Computed values

R8 germanium [R-3]
functional: DFT-PBEsol
electronic density of states near the Fermi level (within about 0.2 eV): 0.133 states/eV per atom
ΔE (vs. P63/mmc phase): 105.8 meV/atom

VTi2Se3Te3 [P3m1], on the lattice of Hf2VSe3Te3
functional: DFT-PBE
electronic density of states near the Fermi level (within about 0.2 eV): 0.505 states/eV per atom
near-E_F spin polarization: 42.61 %
highest spin magnetic moment among all atomic sites: 1.779 μ_B

TiSSe, sheet
functional: rSCAN
electronic density of states near the Fermi level (within about 0.2 eV): 0.204 states/eV per atom

Zr-Al-Sn compound Zr4AlSn [P-6m2]
functional: rSCAN
electronic density of states near the Fermi level (within about 0.2 eV): 0.777 states/eV per atom

NbSbCl [P3m1]
functional: DFT (LDA)
electronic density of states near the Fermi level (within about 0.2 eV): 0.544 states/eV per atom
average electron speed at the Fermi level: 4.163 10⁵ m/s

L12-ordered PtFe3
functional: WC
electronic density of states near the Fermi level (within about 0.2 eV): 1.098 states/eV per atom
average electron speed at the Fermi level: 3.240 10⁵ m/s
near-E_F spin polarization: -49.91 %
highest spin magnetic moment among all atomic sites: 2.705 μ_B
experimental value: ordered moment = 2.7 μB (for Fe)

hcp zinc
functional: PBE+D3(BJ)
electronic density of states near the Fermi level (within about 0.2 eV): 0.218 states/eV per atom
average electron speed at the Fermi level: 13.06 10⁵ m/s

In2CO [R-3m], -2.4% uniaxial strain along [0001], other dimensions held
functional: DFT-PBE
electronic density of states near the Fermi level (within about 0.2 eV): 0.185 states/eV per atom
average electron speed at the Fermi level: 4.775 10⁵ m/s
E(ε) − E(0): 5.878 meV/atom
uniaxial stress (tension positive): -5.516 GPa

iron tetraboride [Pnnm], +1.5% biaxial strain in the (010) plane
functional: DFT-PBE
electronic density of states near the Fermi level (within about 0.2 eV): 0.312 states/eV per atom

Nb3Ta2C2N3 [Amm2], +2.4% biaxial strain in the (001) plane
functional: DFT-r2SCAN
electronic density of states near the Fermi level (within about 0.2 eV): 0.501 states/eV per atom
E(ε) − E(0): 26.75 meV/atom
average of the two in-plane principal stresses (tension taken as positive): 15.72 GPa

Cu2Ba2PSb [P-6m2], +1% biaxial strain in the (0001) plane
functional: DFT-PBE
electronic density of states near the Fermi level (within about 0.2 eV): 0.194 states/eV per atom

tungsten hafnium oxide WHfO4 [Cmmm], -2.4% biaxial strain in the (001) plane
functional: LAK
electronic density of states near the Fermi level (within about 0.2 eV): 0.783 states/eV per atom

1T-titanium diselenide, +1.5% biaxial strain in the (0001) plane, other dimensions held
functional: DFT (LDA)
electronic density of states near the Fermi level (within about 0.2 eV): 0.321 states/eV per atom
average electron speed at the Fermi level: 3.908 10⁵ m/s
E(ε) − E(0): 4.181 meV/atom
average of the two in-plane principal stresses (tension taken as positive): 2.236 GPa

europium manganese cobalt arsenide EuMnCoAs2 [I-4m2], +1.2% uniaxial strain along [110]
functional: DFT-PBEsol
remark: doubtful
electronic density of states near the Fermi level (within about 0.2 eV): 0.862 states/eV per atom
near-E_F spin polarization: 37.88 %

sodium gold antimonide NaAu4Sb2 [R-3m], on the lattice of NaPt4Sb2
functional: DFT-PBE
remark: doubtful
electronic density of states near the Fermi level (within about 0.2 eV): 0.295 states/eV per atom

Ti-Co-Cu compound Ti6CoCu [P-6m2]
functional: WC
electronic density of states near the Fermi level (within about 0.2 eV): 1.376 states/eV per atom
highest spin magnetic moment among all atomic sites: 0.001 μ_B

lanthanum hexaboride [Pm-3m]
functional: PBEsol+D3(BJ)
electronic density of states near the Fermi level (within about 0.2 eV): 0.134 states/eV per atom

Cu-In compound CuIn4 [I4/mmm], +1.5% uniaxial strain along [100]
functional: RPBE
electronic density of states near the Fermi level (within about 0.2 eV): 0.383 states/eV per atom

CdHgCu2S4 [P3m1]
functional: DFT-PBEsol
electronic density of states near the Fermi level (within about 0.2 eV): 0.524 states/eV per atom

molybdenum tin selenide Mo3SnSe8, atomically thin sheet
functional: DFT (LDA)
electronic density of states near the Fermi level (within about 0.2 eV): 0.333 states/eV per atom

Ag-Cu-Sn compound AgCuSn [I4/mmm], +2.4% uniaxial strain along [110]
functional: DFT-PBE
electronic density of states near the Fermi level (within about 0.2 eV): 0.329 states/eV per atom
E(ε) − E(0): 1.937 meV/atom
uniaxial stress (tension positive): 1.309 GPa

tin cadmium telluride SnCdTe2 [R-3m]
functional: DFT (LDA)
electronic density of states near the Fermi level (within about 0.2 eV): 0.289 states/eV per atom
average electron speed at the Fermi level: 6.837 10⁵ m/s

IrPtO4 [P-3m1], -1.6% biaxial strain in the (0001) plane
functional: WC
electronic density of states near the Fermi level (within about 0.2 eV): 0.438 states/eV per atom

CoRhAsBi [P3m1]
functional: AM05
electronic density of states near the Fermi level (within about 0.2 eV): 0.726 states/eV per atom
average electron speed at the Fermi level: 4.327 10⁵ m/s